Calculated properties

Cs1 N1 Sb1 [C2/m] was studied in HSEsol, where its calculated band gap equals 0.00 eV.

Se2 Te1 [R3̄m] (+1.5% uniaxial strain along [1-100]) was studied in optPBE-vdW, where its strain energy per atom equals 1.157 meV per atom and its axial stress under uniaxial loading (tensile positive) equals 0.865 GPa.

Ca1 F2 [Pnnm] was studied in mTASK, where its calculated Eg (direct) equals 11.76 eV. When Ca1 F2 (Fm-3m) is measured, the smallest direct gap is 12.1 eV (far-UV reflectance).

Within PBEsol, Co4 Zn1 [I4/m] (at 16 GPa) is found to have a min. optical phonon freq. at Γ (imag. as negative) of 201.7 1/cm.

C1 Si6 Sn1 [P3m1] was studied in PBEsol, where its B0 equals 91 GPa.

In2 Pb1 S2 Te2 [R3m] was studied in r²SCAN+rVV10, where its volume equals 27.6 Å^3/atom.

Within r2SCAN, P2 Sr1 Tl2 [P6₃/mmc] is found to have a Voigt–Reuss–Hill shear modulus of 29.44 GPa, a VRH-averaged elastic modulus E of 73.02 GPa, an elastic modulus C11 of 89.38 GPa, an elastic modulus C12 of 24.06 GPa, an elastic modulus C13 of 26.10 GPa and an elastic modulus C33 of 89.87 GPa.

Mo4 N6 V1 Zr1 [R3] (on the lattice of ZrNb4VN6) was studied in HSE06, where its calculated band gap equals 0.00 eV.

Within r2SCAN, BeHg3S4 [I-42m] (+1% biaxial strain in the (001) plane, other dimensions held) (remark: without LO-TO splitting) is found to have a top zone-centre optical mode of 470 1/cm.

Within PET-OMAD-S (machine-learned potential), C2 Nb3 [R3̄c] is found to have a volume of 12.7 Å^3/atom.

Within r2SCAN, Cd2Si3GeO10 [P-1] is found to have a theoretical density of 5.409 g cm⁻³, a mean nearest-neighbour distance of 1.731 angstrom, a unit-cell edge length a of 5.253 angstrom, a b-axis length of 5.339 angstrom, a c-axis lattice parameter of 6.735 angstrom and an average distance from the Cd site to its 7 nearest neighbors of 2.371 angstrom.

titanite-type CaGe₂O₅ [C2/c] was studied in r²SCAN+D3(BJ), where its static relative permittivity equals 11.3. Experiment gives CaGe2O5 (phase not stated) a static permittivity of 10.9 (ceramic, at 10 GHz).

Hg1 Mg3 Te6 Zn2 [P3m1] was studied in PBEsol, where its elastic modulus C13 equals 27.15 GPa, its elastic modulus C33 equals 73.94 GPa, its elastic modulus C44 equals 11.15 GPa, its Voigt-Reuss-Hill Poisson ratio ν_VRH equals 0.345, its longitudinal acoustic velocity (polycrystalline average) equals 3.402 km/s and its isotropic aggregate VS equals 1.656 km/s.

Within r2SCAN, As1 B3 P1 Sb1 [P3m1] is found to have a min. optical phonon freq. at Γ (imag. as negative) of 107.6 1/cm, a mean phonon thermal conductivity κph at a temperature of 300 K of 177.2 W m-1 K-1, a lattice contribution to the thermal conductivity normal to the c axis at 300 K of 215.9 W m-1 K-1, a lattice thermal conductivity κL along c at 300 K of 99.86 W m-1 K-1 and a lattice thermal conductivity (κxx + κyy + κzz)/3 at 300 K with one isotope per element of 206.7 W m-1 K-1.

Cr3Si-type Ti₃Pt (+2% biaxial strain in the (111) plane) was studied in PET-OMAD-S (machine-learned potential), where its min. optical phonon freq. at Γ (imag. as negative) equals 117.6 1/cm.

Mg1 Rh2 Y2 [Immm] (at 1.5 GPa) was studied in PET-OMat-S (machine-learned potential), where its volume equals 20.7 Å^3/atom.

Cu1 In4 P4 Se1 [R3m] was studied in r2SCAN (remark: without LO-TO splitting), where its top zone-centre optical mode equals 328 1/cm.

Within PBEsol, Ag1 Cu1 Ti4 [P4/mmm] (on the lattice of Ti4AuAg) is found to have a DOS within ~0.2 eV of EF of 0.676 states/eV per atom, a free-carrier plasma energy averaged over all directions of 2.997 eV, an unscreened plasma energy in the basal plane of 3.033 eV, a bare c-axis plasma frequency ωp,c of 2.924 eV, a mean ρ0 × λ over crystal directions of 17.55 10⁻¹⁶ Ω m² and an ab-plane ρ × λ of 16.21 10⁻¹⁶ Ω m².

Within SevenNet-l3i5 (machine-learned potential), marcasite-type OsAs₂ is found to have a heat of formation of -0.23 eV per atom.

Within r²SCAN+D3(BJ), Hf1 N2 Zn1 [I4̄2d] (+0.8% biaxial strain in the (001) plane) (remark: without LO-TO splitting) is found to have a top zone-centre optical mode of 754 1/cm.

SrMoO4 [P21/m] was studied in HSE06+BSE, where its binding energy E_bind of the lowest momentum-direct exciton equals 2.367 eV, its excitation energy of the lowest-lying bright excitonic state equals 3.903 eV and its index of refraction at 589 nm (excitons included) equals 1.943. Measurements on SrMoO4 (scheelite, I41/a) find a refractive index of 1.94 (single crystal).

Within r2SCAN, Cd2 Hg2 S2 Se1 Te1 [Pm] is found to have a unit-cell edge length a of 7.080 angstrom, a b-axis length of 4.343 angstrom, a c-axis lattice parameter of 7.491 angstrom, a theoretical density of 6.464 g cm⁻³, a mean nearest-neighbour distance of 2.610 angstrom and a β (conventional cell) of 90.08 degrees.

Mo2 Ru1 [I4/mmm] was studied in PBEsol, where its min. optical phonon freq. at Γ (imag. as negative) equals 116.9 1/cm.

Fe2 Ir1 Ru1 Sn4 Sr2 [C222] (on the lattice of Sr2IrRuFe2Ge4) was studied in PBEsol, where its DOS within ~0.2 eV of EF equals 0.874 states/eV per atom, its spin polarisation near the Fermi level equals -55.39 % and its largest local spin magnetic moment μ_spin equals 1.371 μB.